Computed values

| Formula | Space group | System | Theory | Remark | Computed band gap [eV] | lab value |
|---|---|---|---|---|---|---|
| tetragonal Cu6AuSn intermetallic | P4/mmm | - | GGA-PBE | - | 0.00 | - |
| Cs2Ge2Cl3Br3 | Cm | +1.5% shear strain between [001] and [010] | revPBE | - | 0.25 | - |
| tetragonal B1 Ge1 Li1 O4 | I-4 | -1.2% (001) biaxial strain | HSE06@PBE | - | 6.70 | - |
| orthorhombic potassium aluminum ruthenium oxide KAlRu2O6 | Imm2 | -1% (001) biaxial strain | r²SCAN | - | 0.00 | - |
| trigonal vanadium telluride V2Te3 | P-31c | - | GGA-PBEsol | - | 0.00 | - |
| orthorhombic rubidium sulfide Rb2S3 | Cmc2_1 | keeping the K2S3 lattice | r²SCAN | - | 1.65 | - |
| tetragonal Br1 Cl2 Cs1 Sn1 | P4/mmm | - | GGA-PBEsol | - | 0.23 | Br1 Cl2 Cs1 Sn1 (alloy, Pm-3m): band gap = 2.42 eV (diffuse reflectance) |
| TiPt2S2Se4 | - | sheet, +2% uniaxial strain along a shortest lattice vector, other dimensions held | GGA-PBE | - | 0.71 | - |
| cubic barium fluoride BaF2 | Fm-3m | keeping the SrF2 lattice | GW (G0W0 from PBE) | - | 10.15 | unstrained BaF2 (cubic fluorite, Fm-3m): band gap = 11.0 eV |
| SnSiO4 | P21 | - | HSE06@PBE | - | 4.28 | - |
| hexagonal niobium molybdenum telluride NbMoTe4 | P-6m2 | uniaxial ε_[11-20] = -4.5%, ε⊥ = 0 | rVV10 | - | 0.00 | - |
| Mg4VN4 | P-43m | +1.2% biaxial strain in the (001) plane | LDA | - | 0.00 | - |
| ilmenite CdSnO3 | R-3 | - | PBE0@PBE | - | 3.41 | band gap = 3.07 eV (ilmenite) |
| defect chalcopyrite HgGa2Se4 | - | uniaxially strained by +1.5% along [001] | HSE06@PBE | - | 1.79 | unstrained HgGa2Se4 (defect chalcopyrite, I-4): band gap = 1.95 eV (298 K) |
| monoclinic Ge3 N8 Si3 | C2 | uniaxial ε_[100] = +3.6%, ε⊥ = 0 | HSE06@PBE | - | 3.73 | - |
| monoclinic As8 B1 Ga7 | Pm | - | HSE06@PBE | - | 1.13 | - |
| tetragonal magnesium tin oxide MgSn3O4 | P4mm | P = 1.5 GPa | LDA (VWN) | - | 0.89 | - |
| orthorhombic strontium tin zirconium oxide Sr2SnZrO6 | Amm2 | P = 8 GPa | HSE06@PBE | - | 4.61 | - |
| orthorhombic lead zirconium titanium oxide Pb2ZrTiO6 | Pmm2 | biaxially strained by +1% in the (001) plane, cell otherwise fixed | r²SCAN | - | 2.71 | - |
| VSeTe | - | sheet, on the lattice of MoSeTe | GGA-PBE | doubtful: the gap is so narrow that the bands may be crossed or inverted | 0.10 | - |
| monoclinic CsBi intermetallic | P2_1/c | - | HSE | - | 0.73 | - |
| Bi1 Sb1 Se3 | - | 2D sheet | HSEsol | - | 1.08 | - |
| hexagonal As1 I2 Pb1 Y1 | P-6m2 | - | revTPSS | - | 0.81 | - |
| ScCu2InO4 | C2/m | -1% biaxial strain in the (001) plane | GLLB-SC | - | 2.80 | - |